Calculated properties

With GGA-PBEsol, we obtain for Ga₂CoRh₃ [P3̄m1] a ΔH_f of -0.43 eV per atom.

Experiment gives CBrN (Pmmn) at ambient pressure a highest zone-centre phonon of 2190 cm⁻¹ (polycrystal, 78 K, Raman). Calculations on CBrN [Pmmn] (external pressure of 4 GPa) with rVV10 (remark: without LO-TO splitting) yield a maximum zone-center phonon frequency (no LO-TO splitting) of 2175 cm⁻¹.

With r²SCAN, we obtain for TiHfPb₂O₆ [R3] (in the Pb₂HfZrO₆ lattice) a min. optical phonon freq. at Γ (imag. as negative) of 80.15 cm⁻¹, an average electronic part of the relative permittivity of 4.776 and a long-wavelength index of refraction (isotropic average) of 2.185.

Calculations on SO3 [P21/c] (+3% biaxial strain in the (010) plane, other dimensions held) with PBE0-1/3 yield a calculated lowest direct bandgap of 9.320 eV.

With MACE-MPA-0+D3(BJ) (machine-learned potential), we obtain for Bi4Se3 [R-3m] (remark: without LO-TO splitting) a maximum zone-center phonon frequency (no LO-TO splitting) of 174 cm⁻¹.

With BEEF-vdW, we obtain for Ga₂MgPdLa [F222] a calculated energy gap of 0.00 eV.

Calculations on Ge₂MnSe₄ [R3̄m] (external pressure of 3 GPa) with r2SCAN+rVV10 (remark: without LO-TO splitting) yield a maximum zone-center phonon frequency (no LO-TO splitting) of 267 cm⁻¹.

With r²SCAN, we obtain for Zn₃MgSe₄ [P4̄3m] a calculated lowest direct bandgap of 2.135 eV.

With DSH, we obtain for PbIn₂CdO₆ [R3] a calculated lowest direct bandgap of 2.379 eV.

Calculations on Hf₂SnSiO₈ [Immm] with TM yield a CBM effective mass of 0.39 m0.

Calculations on Ta₂CN [P3̄m1] with HSEsol+SOC yield a D(E) averaged from about 0.2 eV below to about 0.2 eV above E_F of 0.348 states/eV per atom.

With GGA-PBEsol, we obtain for Cu₄NiCa [P6̄m2] a cell volume per atom of 14.1 Å³/atom.

With MACE-MPA-0 (machine-learned potential), we obtain for Y2RuNi [P4/mmm] a bulk modulus B_0 of 91 GPa.

Calculations on SnLiAs [R3̄m] with SOGGA yield a bulk modulus B_0 of 47 GPa.

Calculations on InSb (+2% axial strain in the [110] direction) with HSE06 yield a strain energy per atom of 3.690 meV atom⁻¹.

With TPSS, we obtain for CGe₂Pb₃Si₂ [Cm] (remark: doubtful: it includes the strain energy of another functional's geometry) a mixing energy relative to CGe₂Si₅ and CGe₂Pb₅ in the I4̄2m structure of 136.4 meV atom⁻¹.

Calculations on Zn3Al2O6 [R3m] with r²SCAN (remark: without LO-TO splitting) yield a maximum zone-center phonon frequency (no LO-TO splitting) of 739 cm⁻¹.

With LAK, we obtain for Pb5SnS5Te [P3m1] (-3% biaxial strain in the (11-20) plane, other dimensions held) a D(E) averaged from about 0.4 eV below to about 0.4 eV above E_F of 0.051 states/eV per atom.

With GGA-PBEsol, we obtain for Si₃CSn₂ [Imm2] a cell volume per atom of 20.4 Å³/atom.

Calculations on NiPdCaP₂ [I4̄m2] (uniaxial ε_[001] = +3.6%, ε_⊥ = 0) with PET-OMat-S (machine-learned potential) yield a min. optical phonon freq. at Γ (imag. as negative) of 81.28 cm⁻¹.

With GGA-PBEsol, we obtain for SrTiN2 [R-3m] (on the lattice of SrHfN2) an average nearest-neighbor distance ⟨d_NN⟩ of 2.321 Å and a mean Ti-site bond distance (CN = 6) of 2.212 Å.

Calculations on Sn3Si4C3 [R3m] (+3% biaxial strain in the (0001) plane, other dimensions held) with LDA (remark: doubtful) yield a D(E) averaged from about 0.2 eV below to about 0.2 eV above E_F of 0.175 states/eV per atom.

Calculations on Ti2N [P-3m1] (on the lattice of Hf2N) with PBEsol+DMFT yield a maximum long-time d-shell magnetic moment in the paramagnetic phase of 0.160 μ_B, a largest instantaneous d-shell magnetic moment of 1.564 μ_B and a ratio of the quasiparticle effective mass to the band mass of 1.252.

Calculations on PtHf [P4/nmm] with HISS yield a D(E) averaged from about 0.2 eV below to about 0.2 eV above E_F of 0.571 states/eV per atom and an average band velocity magnitude at E_F of 4.950 10⁵ m/s.